Calculations on Zn$_{3}$AsCl$_{3}$ (space group #6) with HSE06 yield a volume of 26.3 Å³/atom.
With HISS, we obtain for Ga$_{2}$ZnIr$_{2}$Co$_{2}$Mn (space group #99) (remark: doubtful) a volume of 13.7 Å³/atom.
Calculations on PbAlFe (space group #107) with r2SCAN (remark: doubtful: two programs disagree under PBEsol) yield a volume of 19.0 Å³/atom.
Calculations on ZnRhF6 (space group R-3) with PBEsol yield a volume of 12.3 Å³/atom.
With MACE-MPA-0 (machine-learned potential), we obtain for W$_{2}$Si$_{3}$C$_{5}$ (space group #44) (uniaxial strain ε = +1.5% along [010]) a volume of 11.6 Å³/atom.
Calculations on InCu$_{2}$RhSc$_{4}$ (space group #166) with r2SCAN yield a volume of 18.3 Å³/atom.
Calculations on Al$_{2}$Pd$_{2}$La (space group #129) (+1.5% equibiaxial strain in (001)) with HSE06 yield a volume of 20.0 Å³/atom.
With CHGNet 0.3.0 (machine-learned potential), we obtain for AlSc$_{3}$O$_{6}$ (space group #146) (9 GPa) a volume of 10.5 Å³/atom.
Calculations on BaNb6O16 (space group Amm2) with r2SCAN yield a volume of 13.2 Å³/atom.
Calculations on Zn$_{2}$Sn$_{3}$Te$_{5}$ (space group #166) (4 GPa) with PET-MAD-S 1.6 (machine-learned potential) yield a volume of 26.4 Å³/atom.
Calculations on GeSn$_{3}$S$_{7}$Se (space group #160) with r2SCAN yield a volume of 23.2 Å³/atom.
Calculations on Sn$_{3}$Cd$_{3}$S$_{4}$Se$_{2}$ (space group #12) with HSE06 yield a volume of 23.5 Å³/atom.
With r2SCAN, we obtain for SnAlCo$_{4}$Zr$_{4}$ (space group #12) a volume of 16.4 Å³/atom.
Calculations on Co$_{8}$AgNiPt$_{2}$ (space group #10) (uniaxial strain ε = -2% along [010]) with EAM (force field) yield a volume of 12.1 Å³/atom.
With PBEsol, we obtain for Ni$_{4}$PdCo$_{2}$Ru (space group #115) a volume of 11.3 Å³/atom.
Calculations on C4H9PO4Se (space group Pc) (at 4 GPa) with r²SCAN+D3(BJ) yield a volume of 8.8 Å³/atom.
With r²SCAN+rVV10, we obtain for TaPt2Se3Te3 (space group P3m1) a volume of 24.5 Å³/atom.
Calculations on Zn$_{6}$CuPtBa$_{2}$ (space group #225) with SevenNet-l3i5 (machine-learned potential) yield a volume of 23.3 Å³/atom.
Calculations on ScAlO3 (space group R-3) with AM05 yield a volume of 9.8 Å³/atom. In the lab, ScAlO3 (Pnma) shows a volume of 9.30 Å³/atom (283 K, diffraction).
Calculations on half-Heusler SnPtU with PBEsol yield a volume of 23.6 Å³/atom. In the lab, it shows a volume of 24.14 Å³/atom (diffraction).
Calculations on Cu4EuP3 (space group P4/mmm, #123) with SevenNet-0 (machine-learned potential) yield a volume of 15.1 Å³/atom. Experimentally, it has a volume of 15.31 Å³/atom (293 K, diffraction).
Calculations on Sn$_{3}$GeTe$_{4}$ (space group #13) (uniaxial strain ε = -3% along [001]) with r2SCAN yield a volume of 30.9 Å³/atom.
Calculations on InAuSr (space group #62) (+0.75% equibiaxial strain in (001)) with PET-OMat-S (machine-learned potential) yield a volume of 27.2 Å³/atom.
With r²SCAN+rVV10, we obtain for WSn$_{3}$Se$_{8}$ (space group #166) a volume of 26.0 Å³/atom.